DFT results

According to HSE06, ScGeIO6 (P312) (remark: doubtful: two programs disagree under PBEsol) has a lowest optical phonon frequency at Γ (imaginary shown as negative) of -93.70 1/cm.
According to HSE06, SnCuYS₃ (No. 11) has a V/N of 22.1 Å³ per atom.
According to r2SCAN, ZnSiBi2 (I-42d) (remark: metallic, and in good metals electrons carry most of the heat; the lattice part leaves out scattering by electrons, so may be too high) has a lowest optical phonon frequency at Γ (imaginary shown as negative) of 35.64 1/cm, a lattice thermal conductivity at 300 K, averaged over x, y and z of 9.875 W/(m·K), a lattice contribution to the thermal conductivity normal to the c axis at 300 K of 9.937 W/(m·K), a c-axis lattice thermal conductivity at 300 K of 9.752 W/(m·K) and an average lattice thermal conductivity of the isotopically pure crystal at 300 K of 10.03 W/(m·K).
At the LDA level, 3R-MoSe<sub>2</sub> ([11-20] axis strained uniaxially by -1%) shows a V/N of 19.5 Å³ per atom.
At the r2SCAN level, CrMo<sub>3</sub>Ru<sub>2</sub> (R-3m) (-2.4% (11-20) biaxial strain) shows a V/N of 14.2 Å³ per atom.
At the PBEsol level, SiC (P3m1) ([11-20] axis strained uniaxially by +3%) shows a V/N of 10.5 Å³ per atom. Measurements on unstrained SiC (R3m) find a volume of 10.33 Å³/atom (diffraction).
At the SG4 level, KHfF<sub>5</sub> (Immm) (remark: doubtful) shows a m<sub>e</sub>* of 2.51 m₀.
According to PBEsol, K2GeSeTe (P21/m) has a polycrystalline transverse sound velocity of 1.448 km/s and a Debye temperature from elastic wave velocities of 147.2 K.